Computed values

DFT-PBEsol gives Hf2Sn2S7Se (Cm) (+2% uniaxial strain along [001]) a volume of 23 Å³/atom.
PET-OMAD-S (machine-learned potential) gives orthorhombic NbWSi4 (Cmmm, no. 65) a volume of 14 Å³/atom.
rigid-ion Morse (force field) gives SnSi3O8 (C2) (-1.2% biaxial strain in the (001) plane) a volume of 14 Å³/atom.
DFT-PBE predicts that Si2GeSn (P-4m2) has a volume of 25 Å³/atom.
MACE-MPA-0 (machine-learned potential) predicts that rhombohedral AlBSb2 (R3m, no. 160) has a volume of 24 Å³/atom.
DFT-PBE predicts that trigonal VZrHfN3 (P3m1, no. 156) (remark: doubtful) has a volume of 11 Å³/atom.
PET-OMat-S (machine-learned potential) gives monoclinic Ni3FeB4 (Pm, no. 6) a volume of 8 Å³/atom.
DFT-PBEsol predicts that SiC (P3m1) (+2% uniaxial strain along [0001]) has a volume of 11 Å³/atom. In experiments on unstrained SiC (24-layer polytype, R3m), the volume is 10.37 Å³/atom (diffraction).
MACE-MPA-0 (machine-learned potential) gives rhombohedral HfSc2SrO6 (R32, no. 155) a volume of 13 Å³/atom.
MACE-MPA-0 (machine-learned potential) gives tetragonal NiKNaF4 (I4mm, no. 107) ((001) biaxial strain, ε = -1.2%) a volume of 15 Å³/atom.
GFN1-xTB (tight binding) gives monoclinic AlGa3P3As (Cm, no. 8) a volume of 22 Å³/atom.
DFT-PBEsol gives rhombohedral B5N3As2 (R3m, no. 160) a volume of 9 Å³/atom.